How well do first-principles methods describe NaPt3B (P6/mmm)?

Volume. Calculations give 14.78 Å³/atom with r²SCAN, 14.3 Å³/atom with mBEEF, 14.33 Å³/atom with LDA, 14.71 Å³/atom with HSE06, 15.31 Å³/atom with LAK, 14.58 Å³/atom with PET-OMAD-S (machine-learned potential), 15.23 Å³/atom with PW91, 15.13 Å³/atom with PET-OMat-S (machine-learned potential), 14.72 Å³/atom with r²SCAN+SOC, 14.59 Å³/atom with PBEsol, 15.12 Å³/atom with PBE and 15.2 Å³/atom with SevenNet-0 (machine-learned potential). In the lab it is 14.67 Å³/atom (diffraction).

Lattice constant c. Calculations give 5.511 Å with PBEsol and 5.535 Å with r²SCAN. Measurements give 5.504 Å (diffraction).

Lattice constant a. Calculations give 5.554 Å with r²SCAN and 5.532 Å with PBEsol. In the lab it is 5.547 Å (diffraction).